DFT results

crystal; symmetry; case; method; remark; result; lab value
LN-type ZnTiO₃; -; +2.4% axial strain in the [0001] direction; vdW-DF-cx; -; computed E_gap 3.02 eV; unstrained ZnTiO3 (R-3): band gap 3.06 eV
Ba₄AsS₃; Pm3̄m; -; r2SCAN; -; V/N 34.1 Å^3/atom; -
SrPt₂As; I4̄2d; -; PBEsol; -; V/N 26.0 Å^3/atom; -
anti-Ruddlesden–Popper Ca₄As₂O; -; +1.5% (100) biaxial strain; vdW-DF-cx; -; electron effective mass 0.27 mₑ; -
MoF₆; P3̄1m; external pressure of 1 GPa; HSE06+D3; -; computed E_gap 5.99 eV; -
SrMg₆Al₂; P4/mmm; -; HSE06; -; computed E_gap 0.00 eV; -
C₈H₁₆N₂O₈S₂; P1̄; external pressure of 1.5 GPa; HSE06+D3; -; V/N 8.5 Å^3/atom; C8H16N2O8S2 (P-1) at ambient pressure: volume 9.32 Å³/atom (295 K, diffraction)
InAl5P2As4; Cm; -; r2SCAN-L; -; formation energy per atom -0.58 eV per atom; -
AgInGeSe4; I-4; -; PBEsol; -; V/N 25.4 Å^3/atom; -
Mg₃Pt₃Zn₂; Immm; -; r2SCAN; -; V/N 15.2 Å^3/atom; -
S; P42/mnm; -; rVV10; -; computed E_gap 0.00 eV; S (Fddd): band gap 2.5 eV
NbV2Sb; Ama2; -; r2SCAN; -; "mean density of states in a window of roughly ±0.2 eV centred on E_F 0.538 states/eV per atom; Voigt–Reuss–Hill shear modulus 82.86 GPa; Young's modulus (Voigt–Reuss–Hill average) 215.6 GPa; Poisson's ratio (Voigt–Reuss–Hill average) 0.301; polycrystalline longitudinal sound velocity 5.969 km s⁻¹; S-wave velocity of the polycrystalline material 3.184 km s⁻¹"; -
SrV₂MoO₈; C2/m; -1.5% (010) biaxial strain; PBEsol; -; V/N 14.5 Å^3/atom; -
Ti5Co3; P4/mmm; at 12 GPa; LDA; -; computed E_gap 0.00 eV; -
Ti₂Fe₇; Fmmm; -; PBEsol; -; "ρ 7.648 g/cc; average nearest-neighbor distance 2.340 Å; unit-cell edge length a 4.480 Å; b 8.158 Å; c-axis lattice parameter 11.56 Å; average distance from the Fe site to the atoms in its nearest-neighbour shell 2.505 Å"; -
V₂Ir₃Zn; P4/mmm; external pressure of 1.5 GPa; PET-MAD-S 1.6 (machine-learned potential); -; V/N 13.6 Å^3/atom; -
SnZrO₃; Amm2; +1% (010) biaxial strain; LMBJ; -; hole eff. mass (directional harmonic avg.) 0.711 mₑ; -
C₁₀H₂F₄O₂Te; P1̄; -; HSEsol; -; electron effective mass 1.12 mₑ; -
V4NbGa3; I4/mmm; -; PBEsol; -; mean density of states in a window of roughly ±0.2 eV centred on E_F 1.287 states/eV per atom; -
Ca₂MgRhO₆; R3̄; -; HSE06; not the ground state; computed E_gap 0.63 eV; -
Lu₈AsP₃Sb₄; I4/mmm; with the lattice vectors of Sc₈AsP₃Sb₄; HSE06; -; mean density of states in a window of roughly ±0.4 eV centred on E_F 0.091 states/eV per atom; -
U₂Co₃Si; P6₃/mmc; +3.6% biaxial strain parallel to (0001), zero out-of-plane strain; MACE-MPA-0 (machine-learned potential); -; "energy difference ΔE with respect to the unstrained lattice 42.55 meV per atom; average in-plane stress (σ_xx + σ_yy)/2 (tensile > 0) 11.83 GPa"; -
Co₂Pd₂Fe; I4mm; -; EAM (force field); -; "Voigt–Reuss–Hill shear modulus 53.89 GPa; Young's modulus (Voigt–Reuss–Hill average) 147.1 GPa; single-crystal elastic constant C11 259.4 GPa; single-crystal elastic constant C12 126.8 GPa; single-crystal elastic constant C13 168.6 GPa; single-crystal elastic constant C33 191.6 GPa"; -
LiNbTe₂; P6₃/mmc; -; PET-MAD-S 1.6 (machine-learned potential); -; "Voigt–Reuss–Hill shear modulus 35.14 GPa; Young's modulus (Voigt–Reuss–Hill average) 85.84 GPa; single-crystal elastic constant C11 110.8 GPa; single-crystal elastic constant C12 29.08 GPa; single-crystal elastic constant C13 28.80 GPa; single-crystal elastic constant C33 74.88 GPa"; -
YTaN₂O; P3₂21; -; r2SCAN; doubtful: it includes the strain energy of another functional's geometry; structural energy difference relative to the Fmmm form -11.11 meV per atom; -
Sc3Co2Zn; P4/mmm; spins alternating (110) planes; PBEsol; -; V/N 15.7 Å^3/atom; -
Zr₂Co₃Ni; R3̄m; +1.5% biaxial strain parallel to (101̄0), zero out-of-plane strain; PET-OMAD-S (machine-learned potential); -; "energy difference ΔE with respect to the unstrained lattice 7.603 meV per atom; average in-plane stress (σ_xx + σ_yy)/2 (tensile > 0) 5.917 GPa"; -
WSSe; P6̄m2; +0.5% (0001) biaxial strain; GFN1-xTB (tight binding); doubtful: it relaxed to a cell whose proportions differ from the given one's by over 8%; V/N 18.0 Å^3/atom; -
NiFe; Pm3̄m; -; LDA; -; "mean density of states in a window of roughly ±0.2 eV centred on E_F 1.558 states/eV per atom; spin polarization near the Fermi level -84.05 %; maximum local spin moment 2.566 μ_B"; Fe0.5Ni0.5 (alloy, Fm-3m): ordered moment 2.54 μB (single crystal, for Fe, 300 K, disordered, neutron scattering)
YTi₂Co₃; P4/mmm; -; MS2; doubtful; mean density of states in a window of roughly ±0.2 eV centred on E_F 0.845 states/eV per atom; -
SrZn₅; F4̄3m; -; PET-OMat-S (machine-learned potential); -; V/N 19.6 Å^3/atom; SrZn5 (Pnma): volume 19.59 Å³/atom (diffraction)
orthorhombic FeSi₂; -; +3% (100) biaxial strain; PET-MAD-S 1.6 (machine-learned potential); -; V/N 12.7 Å^3/atom; unstrained FeSi2 (Cmce): volume 12.54 Å³/atom (diffraction)